Formula	Symmetry	System	Functional	Remark	Calculated band gap [eV]	experiment
V₂CrMo₂	I4mm	-	HSE06	-	0.0	-
CuCl3	C2/m	-2.4% uniaxial strain along [001]	r2SCAN+D4	-	0.8	-
LiPbN	P6₃mc	-	LDA	-	1.0	-
ZrOTe	P4/nmm	-	PBEsol	-	0.5	-
Fr₂CuF₅	P4/mmm	-	HSE06	-	2.2	-
RbLiCdSe2	I-4m2	on the lattice of RbLiCdS2	HSE06	-	2.6	-
KTaO3	Pm-3m	+1.2% shear strain between [110] and [001]	HSE06	-	3.5	unstrained KTaO3 (Pm-3m): band gap 3.5 eV (powder, diffuse reflectance)
ordered Cd₀.₆Hg₀.₄Te	I-4m2	-	r2SCAN+rVV10	-	0.4	-
Cs₂LiRhBr₆	P-3m1	-	HSE06	-	3.1	-
chalcopyrite CdSnSb₂	-	-2.4% biaxial strain in the (100) plane	r2SCAN+rVV10	-	0.0	-
ordered Ge₀.₇₅Si₀.₂₅C	P-6m2	-	PBEsol	-	1.4	-
Ba2WO5	Pnma	+2% uniaxial strain along [001]	DSH	-	5.5	unstrained Ba2WO5 (Pnma): band gap 3.9 eV (powder, UV-vis diffuse reflectance)
CuAlF₆	R-3	-	r2SCAN+D3(BJ)-ATM	-	2.0	-
LiTe₂S	Cm	-	optB88-vdW	-	0.0	-
TiTa₂W₃	P2/m	-	AM05	-	0.0	-
CuAg₂Pd	I4/mmm	-	HSE06	-	0.0	-
Ti2PtS3Se3	P3m1	on the lattice of Sn2PtS3Se3	rVV10	-	0.0	-
CsK₂Bi	Fm-3m	on the lattice of CsK2Sb	HSE06	-	1.1	-
AuGaSSe	P6₃mc	-	sX-LDA	-	0.0	-
YZrB₄	Immm	-	HSE06	-	0.0	-
ordered InP₀.₆As₀.₂Sb₀.₂	Cm	+1.5% biaxial strain in the (001) plane	SCAN+rVV10	doubtful: the gap is so narrow that the bands may be crossed or inverted	0.1	-
Cd₆S₅Se	P3m1	-	B3PW91	-	2.1	-
YScInN3	Imm2	-	HSE06	-	2.3	-
LaSc₂Ga₂N₅	R-3m	-	DD-r2SCANH	-	1.2	-